First-principles data

As measured, unstrained NiFe (alloy, Fm-3m) has a saturation moment per atom of 1.64 μB (magnetic induction). With PBEsol+SOC, we obtain for L10 NiFe (space group P4/mmm, tetragonal) (sheared by +1.12% between the [001] and [100] axes) a total magnetic moment per atom of 1.57 μ_B/atom.
With r2SCAN, we obtain for LiNbRhTl (space group F-43m, cubic) a hole effective mass (harmonic mean over directions) of 0.333 m₀, a Voigt–Reuss–Hill shear modulus of 54.44 GPa, a VRH-averaged elastic modulus E of 145.3 GPa, a C11 of 191.7 GPa and a C12 of 123.9 GPa.
With PBEsol, we obtain for SmNiO3 (space group Pm-3m) (started as Pm-3m) a density of electronic states g(E) within roughly 0.2 eV on either side of the Fermi level of 1.386 states/eV per atom, a spin polarization near the Fermi level of 87.04 % and a largest atomic spin magnetic moment of 5.100 μB.
With MACE-MPA-0 (machine-learned potential), we obtain for V2Rh2GaAl (space group P-6m2) an atomic volume of 14.1 A^3/atom.
With LDA, we obtain for Y2WMoSi2C (space group Cm, monoclinic) a density of electronic states g(E) within roughly 0.2 eV on either side of the Fermi level of 0.275 states/eV per atom.
As measured, KF2H (I4/mcm) has a formation enthalpy of -927.8 kJ/mol (298.15 K, evaluated thermochemical table). Calculations on KF2H (space group R-3m, rhombohedral) with PET-MAD-S 1.6 (machine-learned potential) yield a ΔEf of -2.43 eV/atom.
Calculations on InGa7Te2Se6 (space group P3m1) (+0.8% biaxial strain in the (0001) plane) with PET-OMat-S+D3(BJ) (machine-learned potential) yield an atomic volume of 26.7 A^3/atom.
With PBEsol, we obtain for Sr2Zn3Ga4Si (space group P-4m2, tetragonal) a density of electronic states g(E) within roughly 0.2 eV on either side of the Fermi level of 0.293 states/eV per atom.
With PBEsol+D3, we obtain for BaSr3O3 (space group Ima2, orthorhombic) (remark: doubtful) an electron band mass of 0.29 m₀.
With HSE06, we obtain for YScTl2Se4 (space group P2/m, monoclinic) a ΔEf of -1.50 eV/atom.
With r2SCAN+D3(BJ), we obtain for Al6Se5S (space group P3m1, trigonal) (+3% biaxial strain in (0001), no Poisson relaxation) an electron band mass of 0.49 m₀.
Calculations on K2SiBr6 (space group I4/m, tetragonal) with r2SCAN yield a ΔEf of -1.43 eV/atom.